WC gives GaAlN2(11-20) (R3m) (9.4 Å film) an electron affinity of 3.6 eV.
When GaP (F-43m) is measured, the electron affinity is 3.8 eV. HSE06@PBE predicts that wurtzite gallium phosphide(11-20) (3.8 Å film) has an electron affinity of 3.6 eV.